Simulation summary

BaCuGe$_3$ (I4mm, tetragonal)
functional: rev-vdW-DF2
mean atomic volume: 22 A^3/atom

In2AlGaO4 (C2)
functional: MACE-MPA-0 (machine-learned potential)
mean atomic volume: 18 A^3/atom

ZrAuGe (P$\bar{6}$m2, hexagonal)
functional: r²SCAN
mean atomic volume: 18 A^3/atom

ZrPd3Au2 (Cmmm), +1% biaxial strain in the (001) plane
functional: HSE
mean atomic volume: 17 A^3/atom

beta′-TiCu$_4$
functional: HSE
mean atomic volume: 13 A^3/atom

CsNaS (P4/nmm)
functional: vdW-DF3-opt2
mean atomic volume: 29 A^3/atom
experimental value: volume = 30.43 Å³/atom (diffraction)

Ge$_4$SnSSe$_4$ (R3m, rhombohedral)
functional: GGA-PBEsol
mean atomic volume: 22 A^3/atom

Zr3Cd3Cu2 (P-62m)
functional: GGA-PBEsol
mean atomic volume: 19 A^3/atom

ZnIn$_2$TiO$_6$ (R3, rhombohedral), -1.5% uniaxial deformation along [0001]
functional: r²SCAN
mean atomic volume: 11 A^3/atom

CaAuGa6 (P4/mmm)
functional: r²SCAN
mean atomic volume: 20 A^3/atom

Zn2TiO4 (Imma)
functional: PET-MAD-S 1.6 (machine-learned potential)
mean atomic volume: 11 A^3/atom
experimental value: Zn2TiO4 (P4322): volume = 10.81 Å³/atom (diffraction)

VTaC (P2$_1$/m, monoclinic)
functional: r2SCAN+SOC
mean atomic volume: 12 A^3/atom